MgHg5Te6 [P3m1], +0.5% uniaxial strain along [11-20] by M06-SX -> calculated lowest direct bandgap 0.395 eV
Pb2HfZrF12 [C222] by r2SCAN meta-GGA -> calculated lowest direct bandgap 5.678 eV
Sc4C3 [I-43d], +1.5% biaxial strain in the (001) plane, other dimensions held by DFT (PBEsol) -> calculated lowest direct bandgap 0.261 eV
BaPd2S4 [#11], +0.8% (001) biaxial strain by HSE06 hybrid DFT -> calculated lowest direct bandgap 2.067 eV
rock-salt LiH by GW (G0W0 from PBE) -> calculated lowest direct bandgap 4.812 eV
Hg5BeS3Se3 [#156] by PBE0 -> calculated lowest direct bandgap 0.890 eV
Ag2Cu2AlInGa2Se4Te4 [C2] by TPSSh -> calculated lowest direct bandgap 0.995 eV
GaAl4As5 [I-4m2] by vdW-DF -> calculated lowest direct bandgap 1.712 eV
InBiSb2S3Te3 [#6] by HSE06+D3(BJ) -> calculated lowest direct bandgap 0.826 eV, median ħω of optical transitions 2.673 eV
Ga3Se2S [#156], at a pressure of 8 GPa by PBE0-1/3 -> calculated lowest direct bandgap 3.371 eV
CrVO4-type GaPO4 by r2SCAN meta-GGA -> calculated lowest direct bandgap 4.301 eV [experiment: GaPO4 (P3121): band gap = 7.1 eV]
Bi3AsS2Te4 [#160] by r2SCAN meta-GGA -> calculated lowest direct bandgap 0.479 eV
Hf3PtSe8 [#1], -1% (001) biaxial strain by TM -> calculated lowest direct bandgap 0.575 eV
Sr2AlNbO6 [#123], +2% axial strain in the [001] direction by HSE06 hybrid DFT -> calculated lowest direct bandgap 2.608 eV, energy difference ΔE with respect to the unstrained lattice 3.096 meV/atom, uniaxial stress (+ tensile, − compressive) 4.236 GPa
ordered Hg0.25Cd0.75S [#160], using the HgZn3S4 cell parameters by HSE06 hybrid DFT -> calculated lowest direct bandgap 1.891 eV
ordered Ta1.5Nb0.5O5 [#8], +1.6% (001) biaxial strain by HSE06 hybrid DFT -> calculated lowest direct bandgap 3.209 eV, energy difference ΔE with respect to the unstrained lattice 11.27 meV/atom, average in-plane normal stress (+ tensile, − compressive) 8.302 GPa